Computed values

Mg₃Cd₂Se₅ [I-4m2, #119]; derived from a search for surface states (r²SCAN+rVV10) (remark: may differ on a face or cut of like energy); share of the crystal's semilocal gap that the face keeps: 95 %
Cu₂BeSiSe₄ [I-42m, #121]; r²SCAN; energy of formation: -0.48 eV/atom
Hg27S26Cl [F-43m]; HSEsol; energy of formation: -0.27 eV/atom
Zr3Tc3SiP2 [P-62m]; r²SCAN; volume: 15.6 Å³/atom
Li₃LuCl₆ [C2, #5]; an estimate of Ce³⁺'s light (r²SCAN+U ΔSCF and a learned potential's force constants); estimated Stokes shift of Ce³⁺: 0.13 eV; estimated width of each of Ce³⁺'s two emission bands at 300 K: 142 meV
Sc2NiAg [P4/mmm]; r²SCAN, from the Fermi surface; mean plasma frequency: 5.43 eV
BeCdGe₂As₄ (100) [I-4, #82]; RPBE; adsorption energy of H by RPBE: 0.37 eV
Ag₃Au₃In (12-30) [P6₃/m, #176]; r²SCAN; work function: 4.65 eV
PrThCo₄ [R3m, #160]; r²SCAN; density: 10.21 g/cm³; energy above competing phases: 112 meV/atom; states at Fermi level: 0.54 per eV per atom
MgZn₇O₈ [Cm, #8]; HSE06; density: 5.31 g/cm³; energy above competing phases: 9 meV/atom
Ru4ZnP2 [Pnma], (100) surface; RPBE; adsorption energy of H by RPBE: -0.29 eV
GeSe₂ (germanium diselenide) [Fdd2, #43]; r²SCAN; bulk modulus: 14 GPa
ZnSn₂As₃ [Cc, #9]; r²SCAN; density: 5.34 g/cm³; energy above competing phases: 103 meV/atom; cohesive energy: 2.86 eV/atom; states at Fermi level: 0.36 per eV per atom
eta-carbide Nb₄Ni₂C (111); r²SCAN; adsorption energy of whole H2O in r2SCAN: -1.11 eV
CaCrO₄ (calcium chromate) [I4₁/amd, #141]; HSE06; theoretical band gap: 3.70 eV
SrIr₂Al₉ (112) [I4₁/amd, #141]; r²SCAN; surface energy: 1.04 J/m2